YCr2B6 (yttrium chromium boride) (space group Immm), (121) face, spin-unpolarized; r2SCAN meta-GGA; surface formation energy: 2.29 J/m²
hexagonal perovskite Ba5Nb4O15; r²SCAN+rVV10; ΔE_f: -3.29 eV/atom
Sr2Y2Hf2O9 (space group P-3c1); PBEsol ΔSCF, scaled to measurement; estimated position of the lowest-energy 4f–5d absorption of trivalent cerium: 3.07 eV
Pb8Te (lead telluride) (space group I4/mmm); r2SCAN meta-GGA; net magnetization: 0.00 μB per atom
Au7Zn (space group C2/m); r²SCAN+rVV10; Wulff-shape surface energy Σγ_hkl A_hkl/ΣA_hkl: 1.261 J/m²; ECS flatness: 1.01; crystal elongation from the Wulff construction: 1; particle sphericity from the Wulff construction: 0.95; 5 nm particle formation energy: 0.105 eV/atom
Ag2CuSbS4(102) (space group I-42m); r²SCAN+rVV10; surface formation energy: 0.46 J/m²
HfSn15S32 (hafnium tin sulfide) (space group R-3m); r²SCANh; cell volume per atom: 23.5 Å3/atom
orthorhombic barium fluoride; HSE06 hybrid DFT; theoretical minimum vertical gap between the valence and conduction bands: 9.14 eV; vs expt.: BaF2 (Fm-3m): smallest direct gap = 11.0 eV (far-UV reflectance)